DFT results

Calculations on B2 PdCu (space group Pm-3m) with r2SCAN yield an intrinsic resistivity at 300 K of 3.7 micro-ohm cm. When it is measured, the resistivity is 5.48 μΩ cm (polycrystal, 295 K, resistometry).
With PBEsol, we obtain for hexagonal close-packed osmium (strained +0.75% in shear between [0001] and [1-100]) an intrinsic resistivity at 300 K of 6.9 micro-ohm cm. As measured, unstrained Os (hcp, P63/mmc) has a resistivity of 9.5 μΩ cm (273 K).
Calculations on D022 TaAl3 (space group I4/mmm) with PBEsol (remark: doubtful) yield an intrinsic resistivity at 300 K of 23.7 micro-ohm cm. As measured, it has a resistivity of 141.9 μΩ cm.
Calculations on face-centered cubic silver (pressurized to 4.5 GPa) with r2SCAN yield an intrinsic resistivity at 300 K of 1.5 micro-ohm cm. Experiment gives Ag (Fm-3m) at ambient pressure a resistivity of 1.6 μΩ cm (300 K).
Calculations on fcc palladium with PBEsol yield an intrinsic resistivity at 300 K of 8.2 micro-ohm cm. Measurements on it find a resistivity of 10.8 μΩ cm (fcc, 273 K).
With PBEsol, we obtain for C15 ZrZn2 (space group Fd-3m) an intrinsic resistivity at 300 K of 67.5 micro-ohm cm.
Calculations on δ-hafnium nitride ((110) in-plane biaxial strain of +2.4%, no out-of-plane cell relaxation) with PBEsol yield an intrinsic resistivity at 300 K of 14.1 micro-ohm cm. Experiment gives unstrained HfN (cubic, Fm-3m) a resistivity of 33 μΩ cm (298 K).
With r2SCAN, we obtain for CsCl-type IrAl (pressurized to 4 GPa) an intrinsic resistivity at 300 K of 3.1 micro-ohm cm.
With PBEsol, we obtain for sodium (space group Im-3m) an intrinsic resistivity at 300 K of 3.6 micro-ohm cm. When it is measured, the resistivity is 4.69 μΩ cm (bcc, 293 K).
With PBEsol, we obtain for Al3Ag (space group P4/mmm) an intrinsic resistivity at 300 K of 4.4 micro-ohm cm.
With PBEsol, we obtain for CuNiAl3 (space group P3m1) (on the lattice of PtNiAl3) an intrinsic resistivity at 300 K of 5.7 micro-ohm cm.
Calculations on hexagonal vanadium diboride with r2SCAN yield an intrinsic resistivity at 300 K of 8.1 micro-ohm cm. Measurements on it find a resistivity of 13 μΩ cm.
With r2SCAN, we obtain for B2 RuGa (space group Pm-3m) (at 1.5 GPa) an intrinsic resistivity at 300 K of 10.1 micro-ohm cm.
With PBEsol, we obtain for WCo2Al (space group P4/mmm) an intrinsic resistivity at 300 K of 9.3 micro-ohm cm.
With r2SCAN, we obtain for WMoCSi (space group P3m1) an intrinsic resistivity at 300 K of 23.1 micro-ohm cm.
With r2SCAN, we obtain for antiperovskite Ti3InC (at the lattice parameters of Ti3AlC) an intrinsic resistivity at 300 K of 40.1 micro-ohm cm.
With PBEsol, we obtain for HfTiB2 (space group P4/mmm) (on the lattice of HfTiC2) an intrinsic resistivity at 300 K of 7.6 micro-ohm cm.
With PBEsol, we obtain for Pt (space group Fm-3m) (+1.2% biaxial strain in the (001) plane) an intrinsic resistivity at 300 K of 8.6 micro-ohm cm. Experiment gives unstrained Pt (Fm-3m) a resistivity of 9.8 μΩ cm (293 K, conductivity).
Calculations on ScAuGe (space group P63mc) (biaxially strained by +1% in the (0001) plane) with PBEsol (remark: doubtful) yield an intrinsic resistivity at 300 K of 60.3 micro-ohm cm. As measured, unstrained ScAuGe (P63mc) has a resistivity of 60 μΩ cm (polycrystal, 300 K).
Calculations on TaWTiRu (space group F-43m) with PBEsol yield an intrinsic resistivity at 300 K of 9.3 micro-ohm cm.
With PBEsol, we obtain for Ta (space group Im-3m) (-1% biaxial strain in the (001) plane) an intrinsic resistivity at 300 K of 12.2 micro-ohm cm. As measured, unstrained Ta (body-centered cubic, Im-3m) has a resistivity of 13.5 μΩ cm (293 K).
Calculations on D022 NbPd3 with PBEsol yield an intrinsic resistivity at 300 K of 12.6 micro-ohm cm.
Calculations on rock salt tantalum carbide (biaxially strained by +1% in the (001) plane) with PBEsol yield an intrinsic resistivity at 300 K of 16.8 micro-ohm cm. As measured, unstrained TaC (NaCl type, Fm-3m) has a resistivity of 30 μΩ cm.
Calculations on NbMoN2 (space group Pmm2) with r2SCAN yield an intrinsic resistivity at 300 K of 21.1 micro-ohm cm.